SrFBr (No. 129), at the lattice parameters of SrFCl by DFT-PBEsol -> lowest q = 0 optical phonon frequency ν$_{opt}$ (minus sign if imaginary) 101.8 cm⁻¹, mean clamped-ion dielectric constant 3.490, orientationally averaged refractive index in the long-wavelength limit 1.868, birefringence (n$_e$ − n$_o$) -0.044; vs experiment: unstrained SrFBr (P4/nmm): refractive index = 1.728 (powder, at 589 nm, in the basal plane, grain immersion in white light)
R8 silicon by Stillinger-Weber (force field) -> lowest q = 0 optical phonon frequency ν$_{opt}$ (minus sign if imaginary) 122.1 cm⁻¹
Bi$_3$Te$_2$S (No. 164) by PET-MAD-S 1.6+D3(BJ) (machine-learned potential) -> lowest q = 0 optical phonon frequency ν$_{opt}$ (minus sign if imaginary) 15.73 cm⁻¹
zirconium germanate (No. 65) by SevenNet-l3i5 (machine-learned potential) -> lowest q = 0 optical phonon frequency ν$_{opt}$ (minus sign if imaginary) 139.4 cm⁻¹
Ge$_3$C (No. 8) by GFN1-xTB (tight binding) -> lowest q = 0 optical phonon frequency ν$_{opt}$ (minus sign if imaginary) 41.66 cm⁻¹
Sc$_2$Cl$_3$Br$_3$ (No. 146) by SevenNet-0+D3(BJ) (machine-learned potential) -> lowest q = 0 optical phonon frequency ν$_{opt}$ (minus sign if imaginary) 57.89 cm⁻¹
3C-SiC (F-43m), -2.4% uniaxial strain along [001] by EDIP (force field) -> lowest q = 0 optical phonon frequency ν$_{opt}$ (minus sign if imaginary) 1078 cm⁻¹
Ba$_3$PbF$_8$ (No. 221) by DFT-PBE -> lowest q = 0 optical phonon frequency ν$_{opt}$ (minus sign if imaginary) 62.62 cm⁻¹, mean clamped-ion dielectric constant 2.555, orientationally averaged refractive index in the long-wavelength limit 1.598, birefringence (n$_e$ − n$_o$) 0.000
trigonal tellurium (No. 154) by DFT (r2SCAN) -> lowest q = 0 optical phonon frequency ν$_{opt}$ (minus sign if imaginary) 82.14 cm⁻¹
ε-FeSi (P213) by PET-MAD-S 1.6+D3(BJ) (machine-learned potential) -> lowest q = 0 optical phonon frequency ν$_{opt}$ (minus sign if imaginary) 210.6 cm⁻¹
rhombohedral BaTiO3 (R3m), +1% biaxial strain in the (0001) plane by DFT-PBE -> lowest q = 0 optical phonon frequency ν$_{opt}$ (minus sign if imaginary) 146.4 cm⁻¹, mean clamped-ion dielectric constant 5.408, orientationally averaged refractive index in the long-wavelength limit 2.326, birefringence (n$_e$ − n$_o$) -0.166; vs experiment: unstrained BaTiO3 (P4mm): electronic permittivity = 5.8 (from n squared), refractive index = 2.365 (at 546 nm); unstrained BaTiO3 (tetragonal, P4mm): size of the birefringence = 0.055 (single crystal, at 589 nm, 298 K)
PbSi$_5$N$_8$ (No. 216) by DFT-PBEsol -> lowest q = 0 optical phonon frequency ν$_{opt}$ (minus sign if imaginary) 176.4 cm⁻¹, mean clamped-ion dielectric constant 6.363, orientationally averaged refractive index in the long-wavelength limit 2.522, birefringence (n$_e$ − n$_o$) 0.000